V12Au3Si in Pmmm by r²SCAN => magnetic moment 0.00 μB/atom
GdCrS3 in Pnma by r²SCAN => magnetic moment 0.00 μB/atom
SrCaFe2O5 in Pna21 by r²SCAN+U => magnetic moment 0.00 μB/atom
Fr2NaCuF6 in Fm-3m by r²SCAN => magnetic moment 0.00 μB/atom
Zr3Cu5 in P4/mmm by r²SCAN => magnetic moment 0.00 μB/atom
Fe2NiAl in Immm by r²SCAN => magnetic moment 1.41 μB/atom; vs measured: Fe2NiAl (inverse Heusler, Hg2CuTi type, F-43m): saturation moment per atom 1.115 μB (SQUID magnetometry)
C8H24Cl2CuN4O8 in P-1 by r²SCAN+rVV10 => magnetic moment 0.02 μB/atom
Ba3Sc2AmO9 in P-3m1 by r²SCAN => magnetic moment 0.00 μB/atom
Na3Mn2Se4 in C2/c by r²SCAN+rVV10 => magnetic moment 0.00 μB/atom
V2Fe5 in I4/mmm by r²SCAN => magnetic moment 0.00 μB/atom
C14 Ta2Ni3Si by r²SCAN => magnetic moment 0.48 μB/atom
SrEuNb4O12 in Amm2 by r²SCAN => magnetic moment 0.38 μB/atom
CaAg2US4 in Cm by r²SCAN => magnetic moment 0.25 μB/atom
CuMnCrS4 in Imma by r²SCAN => magnetic moment 0.86 μB/atom
Sc4Mn2Cu3C3 in C2/c by r²SCAN => magnetic moment 0.00 μB/atom
CuC5O2N2H3Br in Pmc21 by r²SCAN+rVV10 => magnetic moment 0.07 μB/atom